Formula; Space group; Case; Functional; Remark; Result; experiment
HfMo2Se4Te2; Cm; -; rVV10; -; cell volume per atom 24.4 Å3/atom; -
Y2ZrCu6; P6/mmm; -; PET-OMat-S (machine-learned potential); -; softest optical mode frequency at q = 0 (negative if unstable) 84.99 cm-1; -
orthorhombic CsKMg2BiSb; Aem2; -; PET-MAD-S 1.6 (machine-learned potential); -; incompressibility 18 GPa; -
trigonal Sr3ZrTi2O9; P-3m1; -; DFT-HSE06; doubtful: it includes the strain energy of another functional's geometry; ΔH_f -3.35 eV atom⁻¹; -
trigonal CaTlO6I; P312; -; DFT-HSE06; -; calculated band gap 3.36 eV; -
tetragonal InGa2AlP4; I-4; -; DFT-r2SCAN; -; "transverse elastic wave velocity in the polycrystal 3.566 km/s; Debye temperature from elastic wave velocities 423.7 K"; -
C8O4Te2; Pca21; -; PBEsol+D3(BJ); -; calculated band gap 1.23 eV; -
MnCo2; Fd-3m; -; PET-OMat-S (machine-learned potential); without LO-TO splitting; highest phonon wavenumber at q = 0 (without LO–TO splitting) 392 cm-1; -
orthorhombic AgAuS; Ima2; ordered, space group P1, 50% unlike pairs; rev-vdW-DF2; doubtful: the cells may differ in a second way, such as a distortion that only some of them made, so their differences needn't come from the stated change; total energy with respect to the P21/m-ordered phase 13.97 meV/atom; -
fcc Ar; -; -; HSE06+D3; doubtful: two programs disagree under rVV10; "lattice parameter a 5.541 angstrom; mean NN distance 3.918 angstrom"; a = 5.311 Å (fcc, 40 K)
trigonal CaTiAs2O8; P-3; -; DFT-PBEsol; -; cell volume per atom 13.5 Å3/atom; -
monoclinic InSiGe2C3N; Pm; -; DFT-r2SCAN; -; reciprocal of the direction-averaged inverse hole effective mass 0.506 mₑ; -
Hf4C3S; Cmmm; -; DFT-PBEsol; -; Debye temperature from elastic wave velocities 498.1 K; -
tetragonal MnFe2Ni; P4/mmm; (001) biaxial strain, ε = +1.6%; MACE-MPA-0 (machine-learned potential); -; cell volume per atom 11.4 Å3/atom; -
orthorhombic MnFe3PtNi3; Imm2; (001) biaxial strain, ε = -0.5%; PBEsol+DMFT; -; "largest local d moment surviving at long times in the paramagnet 3.428 Bohr magnetons; largest instantaneous d-shell magnetic moment 3.618 Bohr magnetons"; -
orthorhombic MgAl2O4; Cmce; -; MACE-MPA-0 (machine-learned potential); -; cell volume per atom 10.7 Å3/atom; MgAl2O4 (Fd-3m): volume 9.45 Å³/atom (diffraction)